Calculated properties

## Sc6Si10O29 (space group P-1, no. 2)
DFT-r2SCAN results
volume: 11.4 Å^3/atom

## CuNiSe2 (space group P-3m1)
DFT-r2SCAN results
volume: 16.4 Å^3/atom

## GaBi2O6 (space group P4_2/mnm, no. 136)
DFT-r2SCAN results
volume: 12.9 Å^3/atom

## SrCu2S2 (space group P-3m1)
DFT-HSE06 results
volume: 18.9 Å^3/atom

## NbKS2 (space group P6_3/mmc, no. 194)
r2SCAN+rVV10 results
volume: 19.9 Å^3/atom
experimental value: volume = 19.65 Å³/atom (diffraction)

## Pt3Co6Fe (space group C2/m, no. 12)
DFT-r2SCAN results
volume: 12.5 Å^3/atom

## TlAu2Li (space group Cmcm, no. 63)
DFT-r2SCAN results
volume: 21.3 Å^3/atom

## Al2Ta5Hf (space group P-4m2, no. 115)
DFT-r2SCAN results
volume: 17.8 Å^3/atom